WC gives SnCu$_{2}$Sr (space group R$\bar{3}$m, No. 166) a density of states within about 0.2 eV of the Fermi level of 0.301 states/eV per atom and a mean Fermi velocity of 7.328 10⁵ m/s.

PBEsol+D3(BJ) predicts that the (010) facet of AlGaSSe$_{2}$ (space group Cc, No. 9) (5.7 Å thick) has an electron affinity of 4.05 eV.

r2SCAN predicts that a neutral interstitial hydrogen atom in Al$_{5}$Pd$_{2}$Ba (space group Immm, No. 71) (32-atom cell, μ$_{i}$ = μ$_{i}$(pure element)) has a defect formation energy of -0.37 eV.

PBEsol predicts that CsMgBr₃(101̄0) (space group P6₃/mmc, No. 194) (13.1 Å thick film) has an ionization energy of 5.81 eV.

r²SCAN+D3(BJ) gives W$_{3}$S$_{4}$Te$_{2}$ (space group Cm, No. 8) a hole mass (harmonic mean over directions) of 0.829 m_e.

r2SCAN gives neutral silicon on the carbon site (next to 1 Si and 3 Ti) in TiSi$_{2}$C$_{3}$ (space group P3m1, No. 156) (54-atom cell, μ$_{i}$ = μ$_{i}$(pure element)) a defect formation energy of 4.29 eV.

MACE-MPA-0+D3(BJ) (machine-learned potential) predicts that Al$_{2}$Si$_{2}$O$_{7}$ (space group C2/m, No. 12) has a bulk modulus of 183 GPa.

r²SCAN+D3(BJ)-ATM predicts that a molybdenum-on-vanadium substitution in ZnRhRuV (space group F$\bar{4}$3m, No. 216) (substitution level 1/8) has a density of states within about 0.4 eV of the Fermi level of 0.683 states/eV per atom.

PBEsol+DMFT predicts that Co$_{6}$Fe$_{5}$Mn (space group Immm, No. 71) has a largest lasting moment of a d shell in the paramagnet of 3.375 μB and a largest instantaneous moment of a d shell of 3.575 μB.

In experiments on undoped In0.75Ga0.25As (alloy, F-43m), the band gap is 0.57 eV (13 K, photoluminescence). CAM-B3LYP gives neutral gallium on the indium site (site 2 of 3) in ordered In$_{0.75}$Ga$_{0.25}$As (space group P3m1, No. 156) (32-atom supercell) a theoretical widest gap near the Fermi level of 2.527 eV and a theoretical gap between filled and empty levels of 2.527 eV.

r2SCAN gives Zr substituting for Bi in YBiO3 (space group C2/c) (1 in 8) a lattice constant a of 10.29 Å, a lattice constant b of 6.084 Å, a lattice constant c of 10.51 Å, a mean distance from the doped site to its 3 nearest neighbours of 2.046 Å and a change in volume per atom of -4.757 %.

HSE06 predicts that Zn$_{6}$Ti$_{2}$Sc (space group P6/mmm, No. 191) has a density of states within about 0.2 eV of the Fermi level of 0.492 states/eV per atom.

r2SCAN predicts that a germanium-on-indium substitution (site 1 of 4) in Ga$_{3}$In$_{4}$Sb$_{7}$ (space group Cm, No. 8) (substitution level 1/12) (remark: doubtful) has a substitution energy of 0.96 eV.

LDA predicts that a lutetium-on-manganese substitution in SnMn$_{3}$ (space group P6$_{3}$/mmc, No. 194) (substitution level 1/18) (remark: doubtful: it includes the strain energy of another functional's geometry) has a substitution energy of 0.69 eV.

HSEsol gives a magnesium-on-indium substitution in ordered AuIn$_{0.5}$Al$_{1.5}$ (space group P$\bar{4}$m2, No. 115) (substitution level 1/4) a density of states within about 0.4 eV of the Fermi level of 0.266 states/eV per atom.

PBEsol predicts that AlGa$_{2}$PAs$_{2}$ (space group Imm2, No. 44) (remark: doubtful) has a mean electronic relative permittivity of 11.53 and a long-wavelength refractive index (mean over directions) of 3.396.

HSE06 gives FrScSe2 (space group P63/mmc) an energy of formation of -1.73 eV/atom.

HSE06 predicts that the (010) facet of Sn$_{2}$AuPdLa (space group P2$_{1}$/m, No. 11) (4.6 Å thick) has a work function of 4.25 eV.

HISS gives the (010) facet of MoW$_{5}$Ta$_{6}$ (space group Immm, No. 71) (6.8 Å thick) a density of states within about 0.2 eV of the Fermi level of 0.694 states/eV per atom.

AM05 predicts that the (100) facet of ordered Mg$_{0.4}$Cd$_{0.2}$Zn$_{0.4}$Te (space group I$\bar{4}$m2, No. 119) (8.9 Å thick) (remark: doubtful: it includes the strain energy of another functional's geometry) has a surface energy of 0.30 J/m2.

r²SCAN+SOC predicts that a neutral Sc vacancy (site 3 of 3) in Sc5PtNi4 (space group P4/mmm) (40-atom cell) has a density of states within about 0.4 eV of the Fermi level of 0.639 states/eV per atom.

SG4 gives an indium-on-rhodium substitution in L10 RhV (substitution level 1/16) (remark: doubtful: it includes the strain energy of another functional's geometry) a substitution energy of 0.93 eV.

PBEsol gives the (001) facet of W$_{6}$V$_{5}$Ta (space group Immm, No. 71) (6.5 Å thick) a surface energy of 3.36 J/m2.

r2SCAN predicts that a neutral titanium vacancy (6-fold site) in VTi$_{10}$Sb$_{5}$ (space group C2, No. 5) (32-atom supercell) has a mean outward shift of the defect site's first shell of neighbours of -0.119 Å and a largest shift of a host atom of 0.197 Å.